First-principles data

Formula  Space group  System  Method  Remark  Result  experiment
CsCeO2  P4/mmm  +1% uniaxial strain along [001]  PET-OMat-S (machine-learned potential)  -  average volume per atom 23.8 Å³/atom  -
SnZnPAs  P3m1  -  LDA  without LO-TO splitting  highest-frequency Γ mode without LO–TO splitting 326 cm⁻¹  -
SnCuAg2  Pm  -  PET-MAD-S 1.6 (machine-learned potential)  -  ΔEf 0.09 eV/atom  -
HfSTe  -  two-dimensional crystal  PBE  -  length of lattice vector a 3.799 angstrom; mean nearest-neighbor separation 2.665 angstrom; distance between the outermost atomic planes 3.196 angstrom; smallest first-neighbour distance of hafnium 2.545 angstrom; maximum first-shell Hf–neighbour separation r_max 2.545 angstrom  -
K3SbS4  Cmc21  +2% biaxial strain in the (001) plane  LDA  -  electron band mass 0.46 m₀  -
Zn2LiAu  Fm-3m  -  vdW-DF-cx  -  calculated band gap Eg 0.00 eV  -
InGa2P2As  Imm2  -  PET-OMAD-S (machine-learned potential)  -  ΔEf -0.30 eV/atom  -
orthorhombic PtSi  Pnma  -  PET-OMat-S (machine-learned potential)  -  average volume per atom 15.3 Å³/atom  volume 14.95 Å³/atom (diffraction)
rutile TiO2  P42/mnm  -1% equibiaxial strain in (001)  GFN1-xTB (tight binding)  -  electron band mass 1.12 m₀  unstrained TiO2 (anatase, I41/amd): electron mass 1 m_e (smallest effective mass, slightly oxygen-deficient)
RhCo  C2/m  -  LDA  doubtful: it includes the strain energy of another functional's geometry  ΔEf 0.13 eV/atom  -
Ti5Ga4  P63/mcm  -0.8% biaxial strain in the (0001) plane  PET-MAD-S 1.6 (machine-learned potential)  -  average volume per atom 15.7 Å³/atom  unstrained Ti5Ga4 (P63/mcm): volume 16.21 Å³/atom (diffraction)
PbZrO3  Pm-3m  on the lattice of PbTiO3  CHGNet 0.3.0 (machine-learned potential)  without LO-TO splitting  highest-frequency Γ mode without LO–TO splitting 766 cm⁻¹  -